Calculated properties

- NbO$_4$Cl (P2$_1$): HSE06 theoretical electronic band gap 2.85 eV
- Ag$_2$Se (Cmcm): HSE06 theoretical electronic band gap 1.43 eV [expt.: Ag2Se (phase not stated): band gap 0.15 eV (298 K, direct)]
- CsBrCl$_2$ (Pnma): DD-r2SCANH with spin-orbit coupling theoretical electronic band gap 5.35 eV
- Al$_2$GaLi$_3$O$_6$ (Pna2$_1$): HSE06 theoretical electronic band gap 6.32 eV
- W$_4$KO$_8$ (I4/m): r2SCAN theoretical electronic band gap 0.00 eV
- P$_2$SBr$_2$ (P2/c): HSE06 theoretical electronic band gap 2.39 eV
- NaBa2RuH5 (I4mm): r2SCAN theoretical electronic band gap 0.13 eV
- NaIn(CO3)2 (C2/c): HSE06 theoretical electronic band gap 5.62 eV
- KH3Cl4 (R3m): HSE06 theoretical electronic band gap 7.02 eV
- SiB$_3$N$_3$H$_4$ (Cm): DD-r2SCANH theoretical electronic band gap 7.48 eV
- Sr$_2$NaAs (R$\bar{3}$m): HSE06 theoretical electronic band gap 0.00 eV
- VMnLi$_4$O$_8$ (F$\bar{4}$3m): HSE06 theoretical electronic band gap 1.85 eV
- CdBiO$_2$I (Cmcm): HSE06 theoretical electronic band gap 2.37 eV [expt.: CdBiO2I (alloy, I4/mmm): band gap 2.52 eV (nanostructure, optical absorption edge)]
- Th$_4$SbTe$_3$ (Pm$\bar{3}$m): PBEsol theoretical electronic band gap 0.00 eV
- SnI$_2$Cl$_6$ (Imm2): HSE06 theoretical electronic band gap 2.58 eV
- g-C3N4 (P-6m2): an optimally tuned hybrid theoretical electronic band gap 3.68 eV
- NaI$_2$O$_4$F$_3$ (C2/m): DD-r2SCANH with spin-orbit coupling theoretical electronic band gap 6.26 eV
- SrSbSe2F (P21/c): HSE06 theoretical electronic band gap 1.27 eV
- LiBH4 (I-4): HSE06 theoretical electronic band gap 7.26 eV
- ZrBr2 (R3m): HSE06 theoretical electronic band gap 1.10 eV
- CaI$_2$ (P$\bar{3}$m1): DD-r2SCANH with spin-orbit coupling theoretical electronic band gap 5.42 eV [expt.: band gap 6.0 eV]
- Ge$_2$Cl (P$\bar{3}$m1): HSE06 theoretical electronic band gap 1.01 eV
- ordered Cs$_{1.5}$K$_{0.5}$Te (Cmcm): HSE06 theoretical electronic band gap 2.28 eV
- ordered NaBeAs$_{0.5}$P$_{0.5}$ (P$\bar{6}$m2): r2SCAN theoretical electronic band gap 1.55 eV
- CuSbPoI$_2$ (P3m1): HSE06+D3 theoretical electronic band gap 0.93 eV
- AlCaLiF$_6$ (P$\bar{3}$1c): r2SCAN theoretical electronic band gap 8.81 eV [expt.: optical gap 10.7 eV (optical absorption edge)]
- HfMgN$_2$ (I4$_1$/amd): HSE06 theoretical electronic band gap 1.78 eV
- ordered Ga$_{0.5}$Al$_{1.5}$O$_3$ (Pna2$_1$): r2SCAN theoretical electronic band gap 4.78 eV [expt.: Ga0.5Al1.5O3 (alloy, R-3c): band gap 7.88 eV (film, XPS energy-loss onset)]
- SnPtNi$_5$Te$_2$ (I4mm): r2SCAN theoretical electronic band gap 0.00 eV
- monoclinic NaSbS$_2$ (C2/c): HSE06 theoretical electronic band gap 1.38 eV [expt.: optical gap 1.73 eV (at room temperature, by diffuse reflectance, on a powder)]
- Li$_5$Si$_2$ (R$\bar{3}$m): r2SCAN theoretical electronic band gap 0.00 eV
- ScOBr (Pmmn): an optimally tuned hybrid with spin-orbit coupling theoretical electronic band gap 6.63 eV